AM05 gives RhCu2Al4 in Cmmm, No. 65 a density of states within about 0.2 eV of the Fermi energy of 0.251 states/eV per atom.
hybrid DFT (HSE06) predicts that Ir4AgCu in Amm2, No. 38 (+2.4% strain along [010], no Poisson relaxation) has a density of states within about 0.2 eV of the Fermi energy of 0.643 states/eV per atom, an energy relative to the unstrained structure of 7.718 meV per atom and a uniaxial tensile stress (negative in compression) of 6.055 GPa.
hybrid DFT (HSE06) gives Co2CuAl3 in P4/mmm, No. 123 (ε_biax = +1.5% in the (100) plane) a density of states within about 0.2 eV of the Fermi energy of 0.258 states/eV per atom, an energy relative to the unstrained structure of 4.425 meV per atom and an average in-plane normal stress (+ tensile, − compressive) of 4.277 GPa.
DFT (r2SCAN) predicts that HfInSe2 in R-3m, No. 166 has a density of states within about 0.2 eV of the Fermi energy of 0.424 states/eV per atom and a mean Fermi speed of 6.088 10⁵ m/s.
HSEsol predicts that Ni2CuSn in Fm-3m, No. 225 (ε_biax = -1% in the (111) plane) has a density of states within about 0.2 eV of the Fermi energy of 0.351 states/eV per atom, a mean Fermi speed of 9.370 10⁵ m/s, an energy relative to the unstrained structure of 2.802 meV per atom and an average in-plane normal stress (+ tensile, − compressive) of -3.638 GPa.
BEEF-vdW gives HfFeAl5 in P4/mmm, No. 123 (pressure: 10 GPa) a density of states within about 0.2 eV of the Fermi energy of 0.380 states/eV per atom.
DFT (r2SCAN) predicts that Zr5In2Sn in I4/mmm, No. 139 has a density of states within about 0.2 eV of the Fermi energy of 0.815 states/eV per atom.
rMS-RPBEl predicts that Ti5In2 in C2/m, No. 12 (-3% [001] uniaxial strain) has a density of states within about 0.2 eV of the Fermi energy of 0.980 states/eV per atom.
HSE12 gives WCo2Zn in P4/mmm a density of states within about 0.2 eV of the Fermi energy of 0.404 states/eV per atom, a mean Fermi speed of 7.050 10⁵ m/s, a Hill-averaged shear modulus G_H of 127.3 GPa, a Young's modulus (Voigt–Reuss–Hill average) of 323.0 GPa, an elastic stiffness constant C11 of 442.4 GPa and an elastic stiffness constant C12 of 122.6 GPa.
mBEEF gives Rh4Cu2In2BC in I4/mmm, No. 139 (+6.75% shear deformation between [110] and [001]) a density of states within about 0.2 eV of the Fermi energy of 0.299 states/eV per atom.
DFT (r2SCAN) gives MnPdN2 in I-42d a density of states within about 0.2 eV of the Fermi energy of 0.775 states/eV per atom.
mTASK gives Y4Ag3Hg in P4/mmm a density of states within about 0.2 eV of the Fermi energy of 0.511 states/eV per atom.
DFT (r2SCAN) predicts that Y2Re2CSi2 in C2/m, No. 12 has a density of states within about 0.2 eV of the Fermi energy of 0.521 states/eV per atom.
DFT (PBEsol) gives V3Te4 in C2/m, No. 12 a density of states within about 0.2 eV of the Fermi energy of 0.748 states/eV per atom, a spin polarization near E_F of 10.93 % and a largest local spin magnetic moment μ_spin of 1.687 Bohr magnetons.
DFT (r2SCAN) predicts that ZrFe2Sn in Fm-3m (on the lattice of ZrRu2Sn) has a density of states within about 0.2 eV of the Fermi energy of 1.260 states/eV per atom, a mean Fermi speed of 1.712 10⁵ m/s, a spin polarization near E_F of -81.16 % and a largest local spin magnetic moment μ_spin of 2.662 Bohr magnetons.
optB88-vdW+SOC gives Zr2CoAs2 in P63/mmc a density of states within about 0.2 eV of the Fermi energy of 0.558 states/eV per atom, a largest local spin magnetic moment μ_spin of 0.479 Bohr magnetons and a largest single-atom μ_orb (magnitude) of 0.012 Bohr magnetons.
MS-B86bl predicts that MgAu5Ag2 in I4/mmm (-1.5% biaxial strain in the (100) plane) has a density of states within about 0.2 eV of the Fermi energy of 0.290 states/eV per atom.
rSCAN predicts that B2 ScRu in Pm-3m has a density of states within about 0.2 eV of the Fermi energy of 0.829 states/eV per atom and a mean Fermi speed of 5.723 10⁵ m/s.
DFT (PBEsol) predicts that Ti2IrSi2 in P4/mbm has a density of states within about 0.2 eV of the Fermi energy of 0.519 states/eV per atom, a Hill-averaged shear modulus G_H of 125.0 GPa, a Young's modulus (Voigt–Reuss–Hill average) of 308.9 GPa, an elastic stiffness constant C11 of 393.1 GPa, an elastic stiffness constant C12 of 152.5 GPa and an elastic stiffness constant C13 of 108.9 GPa.
HSE06+D3(BJ) gives ZrTaS2Te2 in P3m1, No. 156 a density of states within about 0.2 eV of the Fermi energy of 0.406 states/eV per atom.
r2SCAN+rVV10 gives HfSnZnN in Cmcm, No. 63 a density of states within about 0.2 eV of the Fermi energy of 0.254 states/eV per atom.
DFT (r2SCAN) predicts that InGaSe2Te in Cm has a density of states within about 0.2 eV of the Fermi energy of 0.100 states/eV per atom.
DFT (r2SCAN) predicts that Hf2Mn3Fe in R-3m, No. 166 has a density of states within about 0.2 eV of the Fermi energy of 0.730 states/eV per atom, a spin polarization near E_F of 58.34 % and a largest local spin magnetic moment μ_spin of 1.772 Bohr magnetons.
AM05 gives Pt3GeS4 in Pmm2, No. 25 a density of states within about 0.2 eV of the Fermi energy of 0.509 states/eV per atom.
MS1 gives In3BN2P2 in P3m1, No. 156 (-3.6% (0001) biaxial strain, out-of-plane dimension fixed) a density of states within about 0.2 eV of the Fermi energy of 0.108 states/eV per atom, an energy relative to the unstrained structure of 34.64 meV per atom and an average in-plane normal stress (+ tensile, − compressive) of -9.219 GPa.
hybrid DFT (HSE06) predicts that NpAsTe in P4/nmm, No. 129 has a density of states within about 0.2 eV of the Fermi energy of 0.622 states/eV per atom, a spin polarization near E_F of 77.09 % and a largest local spin magnetic moment μ_spin of 3.328 Bohr magnetons.
PBEsol+SOC gives MnNi2Li in Fm-3m (remark: doubtful) a density of states within about 0.2 eV of the Fermi energy of 0.361 states/eV per atom.
DFT-LDA predicts that AuCuIn2Bi4 in P3m1, No. 156 (ε_biax = +0.5% in the (0001) plane) has a density of states within about 0.2 eV of the Fermi energy of 0.499 states/eV per atom.
rMS-RPBEl predicts that beta-dichromium nitride in P-31m, No. 162 (-2.4% strain along [0001], no Poisson relaxation) has a density of states within about 0.2 eV of the Fermi energy of 0.969 states/eV per atom, an energy relative to the unstrained structure of 7.089 meV per atom and a uniaxial tensile stress (negative in compression) of -10.39 GPa.
DFT (PBEsol) predicts that TiNbCo6 in Fm-3m, No. 225 has a density of states within about 0.2 eV of the Fermi energy of 1.160 states/eV per atom, a Hill-averaged shear modulus G_H of 134.6 GPa, a Young's modulus (Voigt–Reuss–Hill average) of 342.7 GPa, an elastic stiffness constant C11 of 369.4 GPa, an elastic stiffness constant C12 of 192.4 GPa and an elastic stiffness constant C44 of 178.4 GPa.
In experiments on CoNi3 (alloy, Fm-3m), the ordered moment is 1.9 μB (for Co, neutron diffuse scattering). optB88-vdW predicts that CoNi3 in P4/nmm has a density of states within about 0.2 eV of the Fermi energy of 1.377 states/eV per atom, a spin polarization near E_F of -76.24 % and a largest local spin magnetic moment μ_spin of 1.600 Bohr magnetons.
vdW-DF predicts that Nb2PtNiCu2Al2 in P-4m2, No. 115 has a density of states within about 0.2 eV of the Fermi energy of 0.603 states/eV per atom.